Computed values

1. monoclinic rubidium diuranate (Rb₂U₂O₇) (space group No. 14): DFT-r2SCAN E_form -3.1 eV/atom [observed: Rb2U2O7 (phase not stated): formation enthalpy -3232 kJ/mol (298.15 K, solution calorimetry)]
2. orthorhombic VCrO₅ (space group No. 31): r2SCAN+U (remark: the magnetic order is undecided) largest atomic magnetic moment 0.80 μB, net magnetization 0.13 T, magnetic energy difference ΔE = E_other − E_FM (lowest-energy other order) 0.0 meV per magnetic atom
3. tetragonal Hg₂SCl₂ (space group No. 122): DFT-r2SCAN computed min. direct gap 0.68 eV
4. BaMo2As2 (space group I4/mmm): DFT-r2SCAN cell volume per atom 22 Å^3/atom
5. (001) surface of Si-containing Ge at +1.5% strain and a relative Bi chemical potential of −0.04 eV: VASP (PBE) surface free energy 0.302 J m-2, clearing potential Δμ_clear -0.588 eV, mean value of the surface stress -0.107 N/m, distance to the nearest phase boundary 0.55 eV, ΔE_seg 0.0901 eV
6. hexagonal GaMgLa (space group No. 189), (0001) slab: r2SCAN+rVV10 γ_surf 1.3 J m-2
7. hexagonal TiBa₃O₅ (space group No. 186), metal: Li, role: anode: DFT-r2SCAN average voltage vs. Li down to 0.05 V 0.13 V, gravimetric Li capacity (0.05 V lower cut-off) 463 mAh/g, volume expansion on discharge to 0.05 V vs. Li metal 83 %
8. orthorhombic LaSrGe (space group No. 62): DFT-r2SCAN (remark: the magnetic order is undecided) magnetic moment 0.1 μ_B/atom
9. TmN (space group Fm-3m): DFT-r2SCAN (remark: 4f moments left out) magnetic moment 0.0 μ_B/atom
10. IrSi (space group P63/mmc): DFT-PBE cell volume per atom 15 Å^3/atom [observed: IrSi (Pnma): volume 13.99 Å³/atom (diffraction)]
11. Sb in Cu at 380 °C and −0.8 GPa: VASP (PBE) (remark: positive pressure is hydrostatic tension) solute-vacancy binding energy E_b 0.522 eV, solute–vacancy exchange barrier 0.445 eV, activation energy of diffusion of the solute 1.44 eV, log₁₀ solute diffusivity (cm²/s) -13.17
12. ZrBr4 (space group Pca21): r2SCAN+rVV10 E_form -1.6 eV/atom [observed: ZrBr4 (Pa-3): formation enthalpy -760.7 kJ/mol (single crystal, 298.15 K, solution calorimetry)]
13. tetragonal ZrInF₇ (space group No. 102): DFT-r2SCAN crystallographic density D_x 4.35 g/cc, formation energy with respect to competing phases 29 meV atom⁻¹, E_coh 5.05 eV/atom
14. orthorhombic SnSr₃Se₄ (space group No. 25): DFT-r2SCAN computed min. direct gap 0.98 eV
15. zircon-type scandium arsenate (space group No. 141): GW (G0W0@r2SCAN) computed bandgap 6.9 eV
16. cubic ordered Mg₀.₅Hg₀.₅ (space group No. 221): DFT-r2SCAN computed bandgap 0.0 eV [observed: band gap 0 eV (B2, CsCl type, a metal, no gap)]
17. Zr2Sn2S7 (space group R-3m): r2SCAN+rVV10 cell volume per atom 23 Å^3/atom
18. trigonal Be₂TlF₅ (space group No. 150): DFT-r2SCAN cell volume per atom 14 Å^3/atom [observed: Be2TlF5 (P2/c): volume 14.79 Å³/atom (diffraction)]
19. tetragonal Mo5Si3 (space group I4/mcm): r2SCAN+rVV10 cell volume per atom 14 Å^3/atom [observed: volume 14.17 Å³/atom (diffraction)]
20. germanium (111) surface strained by +0.5% with hydrogen on two-thirds of its sites and antimony on the rest: VASP (PBE) reaction energy for surface grafting -0.182 eV per site
21. rhombohedral Pt₂Er₃ (space group No. 148), (101̄1) slab: RPBE RPBE-calculated hydrogen adsorption energy ΔE_H* -0.57 eV
22. SnS, doped with 10^18.56 cm⁻³ Na, grown at 300 °C with anion share 1: HSE (33% exact exchange) defect energies in mass action log10 of the free hole concentration p in cm⁻³ 18.57, supersaturation (μ − μ_sat) -0.104 eV
23. TiN: the TiN(001) surface with 1 N and 4 O added, structure 45e0b8: DFT-r2SCAN energy relative to the initial configuration 0.30 eV
24. cubic thorium monoantimonide (ThSb) (space group No. 225), (100) slab: DFT-PBE γ_surf 0.6 J m-2
25. Si: the Si(001) surface with 1 As, 1 Si and 2 H added, structure b66d82: DFT-r2SCAN energy relative to the initial configuration -2.90 eV
26. orthorhombic Ir₂YB₂ (space group No. 70): DFT-r2SCAN E_form -0.8 eV/atom
27. HfO₂:Zr (3.2 nm, uncomplexed Zr) on SiO₂ (1 nm): VASP (PBEsol, Makov-Payne) E_b 0.000 eV, log₁₀ of the threshold voltage shift ΔV_th in mV -0.243, log10 of the gate leakage J_leak in A cm⁻² -2.77, common logarithm of the RTN level in µV 2.21
28. Ba2Pa6OsIr (space group Fm-3m): DFT-r2SCAN cell volume per atom 32 Å^3/atom
29. rhombohedral SnInF₃ (space group No. 148): DFT-HSE06 computed min. direct gap 3.49 eV
30. hexagonal ordered W₀.₅Mo₀.₅C (space group No. 187), (101̄0) slab: RPBE RPBE-calculated nitrogen adsorption energy ΔE_N* -1.12 eV
31. F–Si(O)(O)–Si–H dimers at +1% strain: Quantum ESPRESSO (PBE, equivalent core) shift in 2p binding energy of the Si atom on the right 0.39 eV
32. GaSe:Cd ([Cd] = 10^18.4 cm⁻³, growth temperature 900 °C, anion share 0.5): our DFT code (r2SCAN) log10 of the free hole concentration p in cm⁻³ 17.78, log10 of the compensating charge density in cm⁻³ 15.99, supersaturation (μ − μ_sat) -0.0285 eV